First-principles data

| crystal | symmetry | case | method | result | lab value |
|---|---|---|---|---|---|
| YAB (Al$_{3}$B$_{4}$O$_{12}$Y) | R32, no. 155 | - | HSEsol | cell length a 9.231 Å; c 7.163 Å | a = 9.286, c = 7.231 Å (huntite-type trigonal, single crystal, 296 K, hexagonal setting, single-crystal X-ray diffraction) |
| CRe$_{2}$ | P6$_{3}$/mmc, no. 194 | - | revPBE | C$_{33}$ 917 GPa; C$_{44}$ 245 GPa; C$_{66}$ 248 GPa | - |
| Bi$_{2}$Fe$_{4}$O$_{9}$ | Pbam, no. 55 | - | revTPSS | formation energy from the elements -1.25 eV atom⁻¹ | - |
| SiP2O7 | Pa-3 | - | r2SCAN0 | calculated VBM–CBM gap 9.35 eV | - |
| Au$_{2}$Sc | I4/mmm, no. 139 | - | vdW-DF3-opt2 | cell length a 3.534 Å; c 8.744 Å | a = 3.508, c = 8.725 Å (MoSi2 type) |
| orthorhombic FeO$_{3}$Y | - | lattice parameters and atomic positions from r2SCAN+U | CAM-B3LYP | calculated VBM–CBM gap 6.74 eV | band gap 2.58 eV |
| β-Ga$_{2}$O$_{3}$ | - | - | HSE06 hybrid DFT | mean atomic volume 10.6 Å^3/atom | volume 10.44 Å³/atom (273 K, diffraction) |
| α-Sr3(PO4)2 | R-3m | - | optB86b-vdW | K$_{0}$ 95 GPa | bulk modulus 89.5 GPa (powder, room-temperature synchrotron XRD in multianvil press to 20 GPa) |
| BiCuOSe | P4/nmm, no. 129 | - | HSEsol | mean atomic volume 16.7 Å^3/atom | - |
| delafossite AgInO$_{2}$ | - | - | HSE06 hybrid DFT | calculated VBM–CBM gap 1.63 eV | band gap 1.92 eV (α, delafossite) |
| Ba$_{4}$Ga$_{5}$LiSe$_{12}$ | P$\bar{4}$2$_{1}$c, no. 114 | - | RPBE | calculated minimum direct band gap 1.77 eV | - |
| orthorhombic perovskite O$_{3}$SrZr | Pnma, no. 62 | - | SCAN | calculated minimum direct band gap 4.29 eV | - |